Computed values

## InGaAlAs3, slab cut parallel to the (010) plane, film thickness ca. 10 Å, Miller indices {100} in the underlying tetragonal lattice, P substitution at the outermost As positions
DFT-PBE results
calculated minimum direct energy gap: 0.949 eV

## orthorhombic TiNiSi
DFT-PBEsol results
unit cell dimension a: 6.093 angstrom
b: 3.625 angstrom
length of lattice vector c: 6.951 angstrom
experiment: a = 6.139 Å (powder, Guinier X-ray diffraction, on the paper's own axes)

## dicalcium nitride, slab cut parallel to the (11-20) plane, ~9 Å thick, outermost Ca replaced by Mg
rVV10 results
E_vac − EF: 3.45 eV

## HfTiTaN3 (space group P3m1), (11-20) facet, film thickness 6.1 Å
DFT-r2SCAN results
remark: doubtful: it includes the strain energy of another functional's geometry
E_surf: 2.69 J/m²

## vanadium diselenide (space group P-3m1), 2D form, N = 2 layers
DFT (LDA) results
D(E) averaged from about 0.2 eV below to about 0.2 eV above EF: 0.811 states/eV per atom

## WMo2 (space group P-3m1), (0001) surface, 10.9 Å film
DFT-PBEsol results
calculated energy gap: 0.00 eV

## ScAlN2 (space group R3m), (11-20) surface, 8.2 Å film
rSCAN results
IP: 4.36 eV

## SrCdGeTe4 (space group P-42m), (100) surface, 12.6 Å film
PBEsol+D3 results
IP: 5.41 eV

## tetratantalum hafnium pentacarbide (space group C2/m), (100) facet, film thickness 9.1 Å
DFT-PBEsol results
D(E) averaged from about 0.2 eV below to about 0.2 eV above EF: 0.429 states/eV per atom

## tantalum ditelluride (space group P6_3/mmc), As-on-Te substitution (AsTe), 1 out of 16
PBE+D3(BJ) results
average nearest-neighbor distance at the 3-coordinate dopant site: 2.579 angstrom

## ordered Hg0.5Zn0.5Se (space group R3m)
DFT-PBE results
unit cell dimension a: 4.233 angstrom
length of lattice vector c: 20.94 angstrom

## MnBi2Te4 (space group R-3m), at a (0001) biaxial strain of +3%
rev-vdW-DF2 results
unit cell dimension a: 4.448 angstrom
length of lattice vector c: 39.66 angstrom
experiment: unstrained MnBi2Te4 (R-3m): a = 4.334, c = 40.91 Å (diffraction)